Formula; Space group; System; Method; Remark; Result; lab value
Hf₃SnCGe₃; No. 156; in the unit cell of SnPb₃CGe₃; DFT-LDA; -; density of states within about 0.2 eV of the Fermi level 0.243 states/eV per atom; -
As2SSe2; R-3m; -; r²SCAN+D3(BJ); -; theoretical smallest direct gap 0.637 eV; -
ZnBaSi₂N₄; No. 82; -; DFT (PBEsol); -; formation energy -0.81 eV per atom; -
Rh₂Zr; No. 227; -; MACE-MPA-0 (machine-learned potential); -; "shear modulus (Hill average) 63.30 GPa; Young's modulus (Hill average) 169.0 GPa; elastic constant C11 235.9 GPa; elastic constant C12 138.3 GPa; elastic constant C44 75.35 GPa; Poisson's ratio (Hill average) 0.335"; -
MAX-phase InZr₂N; -; (112̄0) in-plane biaxial strain of +1%; r2SCAN meta-GGA; -; volume 17.7 Å³ per atom; -
beta-gallium selenide; -; at 2 GPa; DSH; -; theoretical band gap 1.84 eV; GaSe (P63/mmc) at ambient pressure: band gap = 2.0 eV
InMgTlCl₆; No. 149; -; HSE06 hybrid DFT; -; theoretical smallest direct gap 4.729 eV; -
Ga2AlB2Sb5; Cm; -; DFT (PBEsol); -; lowest optical phonon at the zone centre (negative if imaginary) 41.54 cm⁻¹; -
karrooite (magnesium dititanate); No. 63; -; r²SCAN+D3(BJ)-ATM; -; theoretical band gap 3.27 eV; band gap = 3.6 eV (298 K)
lead dioxide; No. 58; at 3 GPa; HSE06 hybrid DFT; -; theoretical smallest direct gap 0.651 eV; -
HfV3S3Se5; Pm; -; rVV10; -; "density of states within about 0.4 eV of the Fermi level 0.594 states/eV per atom; spin polarisation near the Fermi level 62.45 %; shear modulus (Hill average) 22.28 GPa; Young's modulus (Hill average) 56.26 GPa; largest spin moment on one atom 1.162 μB; Poisson's ratio (Hill average) 0.262"; -
β-silicon nitride; -; (0001) in-plane biaxial strain of +0.5%; HSE06 hybrid DFT; -; theoretical smallest direct gap 6.057 eV; unstrained Si3N4 (Fd-3m): band gap = 4.85 eV (powder, soft X-ray emission and absorption)
TiWTa₄; No. 123; -; HSE06 hybrid DFT; doubtful: it includes the strain energy of another functional's geometry; formation energy 0.03 eV per atom; -
NiTi₂Si; No. 123; in the unit cell of V₂NiSi; rev-vdW-DF2; -; magnetic moment 0.00 μB per atom; -
B₄N₂PAs; No. 156; at 6 GPa; r2SCAN meta-GGA; without LO-TO splitting; highest zone-center phonon 1016 cm⁻¹; -
L12 Ni₃Mn; -; -; optB88-vdW; -; magnetic moment 1.18 μB per atom; saturation moment per atom = 1.02 μB (Cu3Au type (L1_2))
BaSiN₂; No. 122; -; r2SCAN meta-GGA; -; electron effective mass 0.77 electron masses; -
CsRbGeBr4; I4mm; -; MACE-MPA-0+D3(BJ) (machine-learned potential); -; volume 38.1 Å³ per atom; -
Co₂RhLa; No. 166; -; optB86b-vdW; -; "density of states within about 0.2 eV of the Fermi level 1.438 states/eV per atom; mean Fermi velocity 1.967 10⁵ m/s; spin polarisation near the Fermi level -52.04 %; largest spin moment on one atom 1.045 μB"; -
gadolinium pyrosilicate; No. 12; -; DFT (PBEsol); -; formation energy -3.25 eV per atom; -
ZnCu₃; No. 123; -; r²SCAN+SOC; -; volume 11.9 Å³ per atom; -
Pb₃As₄; No. 215; -; DFT (PBEsol); without LO-TO splitting; highest zone-center phonon 174 cm⁻¹; -
Al₂Co₂Ti; No. 139; -; HSE06 hybrid DFT; doubtful: it relaxed to a cell whose proportions differ from the given one's by over 8%; magnetic moment 0.68 μB per atom; -
MgLaPd2Si; I-4m2; on the lattice of MgLaPd2Ga; TM; -; density of states within about 0.2 eV of the Fermi level 0.738 states/eV per atom; -